Computed values

CaPtAl in Pnma was studied in PET-OMat-S (machine-learned potential), where its volume equals 20.3 Å³ per atom. Experimentally, CaPtAl (Pnma) has a volume of 19.82 Å³/atom (293 K, diffraction).

Within HISS, NbBC in P-6m2 (remark: doubtful: the cell and its end members may not have kept one structure) is found to have an energy of mixing from NbB2 and NbC2 in the P63/mmc structure of -283.6 meV/atom.

Within MACE-MPA-0 (machine-learned potential), VMnRuZn in F-43m is found to have a lowest optical phonon at the zone centre (negative if imaginary) of 137.1 cm⁻¹.

Sr2Zn4AlSn3 in P-4m2 was studied in r²SCAN, where its lattice constant a equals 4.492 Å, its lattice constant c equals 11.48 Å, its density equals 5.878 g/cm³, its mean distance to the nearest neighbour equals 2.836 Å and its mean distance from Sr to its 16 nearest neighbours equals 3.542 Å.

Within HSE, Sr3V2O8 in R-3m is found to have an energy of formation of -2.99 eV per atom.

Within BEEF-vdW, neutral antisite Si on the Ge sublattice (Si_Ge) (site 1 of 3) in ordered Ge0.625Si0.375 in P-4m2 (32-atom simulation cell, Ge-rich chemical potentials) (remark: doubtful: it includes the strain energy of another functional's geometry) is found to have a defect formation energy of -0.16 eV.

Within LDA, HfTe3Se in Ama2 (remark: doubtful: it includes the strain energy of another functional's geometry) is found to have an energy of formation of -0.55 eV per atom.

A neutral Nb vacancy (Vac_Nb) (8-fold site) in Nb8V in I4/mmm (cell size N_atoms = 27) was studied in r²SCAN, where its mean outward shift of the defect site's first shell of neighbours equals -0.113 Å and its largest shift of a host atom equals 0.146 Å.

Bi on the Te site (Bi_Te) in ordered PbSe0.75Te0.25 in P4/mmm (1 out of 4) was studied in HSE12, where its calculated widest gap near the Fermi level equals 0.242 eV and its calculated gap between filled and empty levels equals 0.000 eV.

Co2NiCu3 in P3m1 was studied in r²SCAN, where its density of states within about 0.4 eV of the Fermi level equals 0.691 states/eV per atom, its spin polarisation near the Fermi level equals -54.92 % and its largest spin moment on one atom equals 1.971 μB.

Within r²SCAN, the (010) facet of AuSnInSe3 in Cmcm (slab thickness = 13.9 Å) is found to have a surface energy of 0.24 J/m².

Within GGA-PBEsol, neutral antisite Pd on the Ni sublattice (Pd_Ni) (site 2 of 7) in CoPdNi10 in Imm2 (cell size N_atoms = 36) is found to have a density of states within about 0.4 eV of the Fermi level of 1.491 states/eV per atom, a spin polarisation near the Fermi level of -67.94 %, a net spin moment of the cell of 24.95 μB and a largest spin moment on one atom of 1.802 μB.

The (11-20) surface of YSc2N in R-3m (4.9 Å film) was studied in r²SCAN, where its density of states within about 0.2 eV of the Fermi level equals 1.200 states/eV per atom.

Within r²SCAN, a neutral Sb vacancy (V_Sb) (site 3 of 8) in In3GaAl4Sb8 in Pm (cell size N_atoms = 32) is found to have a mean outward shift of the defect site's first shell of neighbours of -0.276 Å and a largest shift of a host atom of 0.795 Å.

Sb on the Sn site (Sb_Sn) (6-fold site) in Sn3As2Se6 in P-3 (1 out of 9) was studied in HSE (remark: doubtful: it includes the strain energy of another functional's geometry), where its substitution energy equals 1.41 eV.

Within BEEF-vdW, Be4B in P4/nmm is found to have a volume of 7.9 Å³ per atom. Experimentally, it has a volume of 8.00 Å³/atom (diffraction).

A neutral Ni vacancy (V_Ni) (next to 2 Ir, 2 Ni and 6 Si) in Ir3Ni5Si8 in Cm (32-atom cell, μi = μi(pure element)) was studied in r2SCAN+rVV10, where its defect formation energy equals 2.39 eV.

A neutral Co vacancy (V_Co) in ThCr2Si2-type SrCo2Si2 (cell size N_atoms = 25) was studied in GGA-PBEsol, where its density of states within about 0.4 eV of the Fermi level equals 0.529 states/eV per atom.

Within MACE-MPA-0 (machine-learned potential), Au on the In site (Au_In) in Pd3In in Pm-3m (1 out of 8) is found to have a substitution energy of 1.56 eV.

Within r²SCAN, FeCo2PdB4 in P-1 (remark: doubtful: it includes the strain energy of another functional's geometry) is found to have an energy of mixing from CoPdB2 and FeCoB2 in the P21/c structure of 16.98 meV/atom.

Within GGA-PBEsol, a neutral Ca interstitial in Ca4Sb2S in I-42d (28-atom cell) (remark: doubtful: the moment doesn't fit the electron count, so bands are partly filled on this k-mesh) is found to have a net spin moment of the cell of 0.658 μB and a largest spin moment on one atom of 0.037 μB.

MnFeAs in P-62m was studied in LDA, where its net moment equals 1.44 μB per atom.

Ti on the Sc site (Ti_Sc) in Sc2S2Se in Immm (1 out of 18) was studied in HSE, where its substitution energy equals 1.63 eV.

Cd4SeTe2S in Pm was studied in PET-OMAD-S (machine-learned potential), where its shear modulus (Hill average) equals 13.94 GPa, its Young's modulus (Hill average) equals 38.01 GPa, its highest zone-centre vibration of the computed cell equals 250.1 cm⁻¹, its energy of mixing from Cd4SeTe3 and Cd4SeS3 in the Amm2 structure equals 24.09 meV/atom, its Poisson's ratio (Hill average) equals 0.363 and its longitudinal speed of sound in a polycrystal equals 3.398 km/s.